Compound & Space group & Case & experiment & Functional & Result \\
\hline
ordered Ga$_{0.5}$Al$_{0.5}$ & Pm$\bar{3}$m, no. 221 & - & - & DFT (PBE) & calculated E$_{g}$ 0.00 eV \\
InCuCo & P3m1, no. 156 & - & - & MACE-MPA-0 (machine-learned potential) & formation enthalpy 0.25 eV atom⁻¹ \\
MoLiN$_{2}$ & R3m, no. 160 & - & - & SevenNet-l3i5 (machine-learned potential) & V/N 9.9 A^3/atom \\
tetragonal strontium nickel molybdate & - & - & a = 5.549, c = 7.896 Å (diffraction) & PBE+U & lattice constant a 5.595 Å; unit-cell parameter c 8.024 Å \\
SnNbCa$_{2}$O$_{6}$ & I4/m, no. 87 & under an applied pressure of 7.5 GPa & - & DFT (r2SCAN) & calculated E$_{g}$ 0.00 eV \\
Pt$_{7}$Co$_{6}$Fe & P4/mmm, no. 123 & -1.5% biaxial strain parallel to (001) & - & DFT (PBE) & lattice constant a 2.659 Å; unit-cell parameter c 26.56 Å; density 15.69 g/cm^3; ⟨d$_{NN}$⟩ 2.659 Å; shortest bond length from Fe to its first coordination sphere 2.659 Å; d$_{max}$ from Fe to its first coordination shell 2.698 Å \\
cubic tin monophosphide & - & uniaxial strain ∥ [001]: -4.5% & - & DFT (r2SCAN) & calculated E$_{g}$ 0.00 eV \\
SiC & P3m1 & - & SiC (phase not stated): formation enthalpy -65.3 kJ/mol, or -0.338 eV/atom (298 K, marked uncertain) & DFT (LDA) & formation enthalpy 0.47 eV atom⁻¹ \\
V & Im-3m & - & volume 13.83 Å³/atom (diffraction) & MACE-MPA-0 (machine-learned potential) & V/N 13.2 A^3/atom \\
cadmium pyrotantalate (Cd$_{2}$Ta$_{2}$O$_{7}$) & Fd$\bar{3}$m, no. 227 & - & band gap 3.35 eV & DFT (LDA) & calculated E$_{g}$ 1.95 eV \\
niobium oxydiiodide (NbOI$_{2}$) & C2, no. 5 & uniaxial strain ∥ [001]: -1% & - & PBE+D3(BJ) & strain energy per atom 0.741 meV/atom; σ (uniaxial, tension positive) -0.888 GPa \\
ordered Mg$_{0.5}$Cd$_{0.25}$Zn$_{0.25}$O & P3m1, no. 156 & under an applied pressure of 1.5 GPa & - & PBE+U & V/N 13.2 A^3/atom \\